First-principles data

When InAl2N3 (space group P-3m1, #164) (uniaxial strain ε = +1% along [1-100]) is calculated with rMS-RPBEl, the energy difference ΔE with respect to the unstrained lattice is 0.976 meV per atom and the longitudinal stress in uniaxial tension (+) or compression (−) is 3.454 GPa.

We ran HSE06 on SrThBr6 (space group R-3) (-1% biaxial strain in the (0001) plane) and found that its theoretical Eg (direct) is 5.557 eV.

We ran AM05 on HfTi2C3 (space group P-3m1) and found that its average DOS within approximately ±0.4 eV of the Fermi level is 0.139 states/eV per atom.

We ran PBEsol on Mg5Ag (space group R32) and found that its electron-phonon resistivity at 300 K is 5.4 micro-ohm cm.

We ran HSE06 on LaPtSn (space group P-6m2, #187) ((11-20) in-plane biaxial strain of -3.6%) and found that its lowest zone-center optical phonon frequency (negative if imaginary) is 88.96 cm⁻¹.

We ran r²SCAN+D3(BJ)-ATM on BeZn4S3Te2 (space group R3m, #160) and found that its harmonic average of the effective mass of holes over crystal directions is 0.329 m₀.

When Ca2SeTe (space group P4/mmm, #123) is calculated with PET-OMAD-S (machine-learned potential), the energy difference ΔE with respect to the R-3m phase is 26.42 meV per atom.

We ran PBEsol on B20 NiSi (space group P213) (+1.2% uniaxial strain along [111]) and found that its cell volume per atom is 11.2 Å3/atom. Measurements on unstrained NiSi (Pnma) find a volume of 12.15 Å³/atom (diffraction).

When LiYAuIn (space group F-43m, #216) is calculated with LDA, the B0 is 93 GPa.

When AgCuHgSiS4 (space group I-4, #82) is calculated with PBEsol, the lowest zone-center optical phonon frequency (negative if imaginary) is 32.87 cm⁻¹, the average lattice thermal conductivity at 300 K is 1.088 W/m-K, the κL perpendicular to c at 300 K is 1.235 W/m-K and the average κL at 300 K (isotopically pure) is 1.092 W/m-K.

We ran PBEsol on cadmium orthosilicate (space group C2/m, #12) and found that its lowest zone-center optical phonon frequency (negative if imaginary) is 72.69 cm⁻¹.

We ran HSE06 on Tl3In2Cl2Br3 (space group Cm, #8) ((001) in-plane biaxial strain of +2.4%) (remark: without LO-TO splitting) and found that its top zone-centre optical mode is 109 cm⁻¹.

When Al4PN3 (space group Pm-3m, #221) is calculated with HSE06, the transverse wave speed cT in a polycrystalline solid is 6.760 km s⁻¹ and the Debye temperature from elastic wave velocities is 1019 K.

When Ag2PdS2 (space group Cmc21) is calculated with r²SCAN+rVV10, the ΔHf is -0.26 eV atom⁻¹.

We ran PBEsol on Pb4SiGe3 (space group P3m1, #156) ((10-10) in-plane biaxial strain of -0.75%) and found that its average DOS within approximately ±0.2 eV of the Fermi level is 0.188 states/eV per atom, its energy difference ΔE with respect to the unstrained lattice is 0.925 meV per atom and its average in-plane stress (tensile positive) is -0.634 GPa.

When Ag2Au3Zn (space group P4/mmm) is calculated with HSE06, the average DOS within approximately ±0.2 eV of the Fermi level is 0.226 states/eV per atom, the G_Hill is 26.24 GPa, the Young's modulus E in the Hill approximation is 73.27 GPa, the c11 is 154.9 GPa, the c12 is 82.56 GPa and the c13 is 113.2 GPa.